Simulation summary

When an isolated sheet of ordered W0.5Mo0.5S2 (biaxially strained in plane by -2%) is calculated with HSE06@PBE, the conduction band minimum below the vacuum level is 3.59 eV.

We ran DFT (PBE) on VMnAlC [P-3m1] (P3m1 order with 0% unlike pairs) and found that its computed E_gap is 0.00 eV.

We ran revPBE on Sr2OCl2 [Cmmm, #65] (pressurized to 3 GPa) and found that its effective mass of electrons is 0.68 m_e.

We ran DFT (PBE) on NiCo2Cu [I4/mmm, #139] and found that its ΔHf is 0.10 eV/atom.

We ran DFT-LDA on BiYCaBaO6 [F-43m, #216] (remark: doubtful: it includes the strain energy of another functional's geometry) and found that its ΔHf is -2.66 eV/atom.

We ran DFT (PBEsol) on ordered Sn0.5Si0.5O2 [Cmmm, #65] ((010) biaxial strain, ε = +1.2%) and found that its elastic strain energy is 6.021 meV atom⁻¹ and its mean in-plane stress σ∥ (positive = tensile) is 8.186 GPa.

When ordered Mg0.5Cd0.5In2Te4 [F-43m, #216] is calculated with DFT (PBE), the ΔHf is -0.34 eV/atom.

When Mn2ZnSe4 [Fd-3m, #227] is calculated with CHGNet 0.3.0 (machine-learned potential), the average volume per atom is 21.9 A^3/atom.

We ran DFT (PBE) on In2AlGaNAs3 [R3m] and found that its computed E_gap is 0.00 eV.

We ran PET-OMAD-S (machine-learned potential) on omega-phase Ti ((10-10) biaxial strain, ε = +3%) and found that its average volume per atom is 17.1 A^3/atom. In experiments on unstrained Ti (P63/mmc), the volume is 17.66 Å³/atom (diffraction).

We ran PET-OMat-S (machine-learned potential) on ordered Hf0.5Ti0.5Si2 [F222, #22] and found that its Hill-averaged shear modulus GH is 91.15 GPa and its Young's modulus (Voigt–Reuss–Hill average) is 222.9 GPa.

We ran optB88-vdW on PtSnS2Se2 [P2/m, #10] and found that its ΔHf is -0.49 eV/atom.

When Ti2ZrBa3O9 [P4/mmm, #123] ((100) biaxial strain, ε = +3%) is calculated with DFT (PBEsol), the mean in-plane stress σ∥ (positive = tensile) is 9.149 GPa.

We ran DFT (PBE) on NiNbSi4 [F222, #22] and found that its computed E_gap is 0.00 eV.

When CuGaSiO4 [Cc] is calculated with optB88-vdW, the hole effective mass (harmonic mean over directions) is 3.465 m_e.

We ran DFT (r2SCAN) on B2 AgMg (remark: doubtful) and found that its ⟨vF⟩ is 13.27 10⁵ m/s.

When CoNiSi4 [P4/mmm] is calculated with GFN1-xTB (tight binding), the average volume per atom is 14.2 A^3/atom.

We ran optB88-vdW on YCuCl4 [P2/m, #10] and found that its computed smallest valence-to-conduction band gap at the same k-point is 1.287 eV.

We ran DFT (PBEsol) on Al3Co [R-3m, #166] and found that its total magnetic moment per atom is 0.13 μB/atom.

We ran DFT-LDA on diamond (C) and found that its Hill-averaged shear modulus GH is 534.0 GPa, its Young's modulus (Voigt–Reuss–Hill average) is 1155 GPa, its second-order elastic constant C11 is 1083 GPa, its second-order elastic constant C12 is 149.0 GPa and its second-order elastic constant C44 is 584.0 GPa. Experimentally, it has a shear modulus of 536 GPa (diamond, isotropic-solid value), a Young's modulus of 1141 GPa (diamond, natural diamond), a C11 of 1076 GPa (diamond, single crystal, 293 K, ultrasonic), a C12 of 125 GPa (diamond, 300 K) and a C44 of 577.4 GPa (diamond, single crystal, Brillouin scattering).

We ran SevenNet-0 (machine-learned potential) on ordered PbZr0.5Ti0.5O3 [Fm-3m, #225] and found that its ΔHf is -2.37 eV/atom.

When Ti2WHfO8 [Pmmm, #47] is calculated with DFT (PBEsol), the average volume per atom is 11.2 A^3/atom.

We ran GLLB-SC on ordered MgSe0.75Te0.25 [P3m1, #156] and found that its hole effective mass (harmonic mean over directions) is 0.578 m_e.

We ran DFT (PBEsol) on Al3Cu2Ni [Fmm2, #42] and found that its ΔHf is -0.16 eV/atom.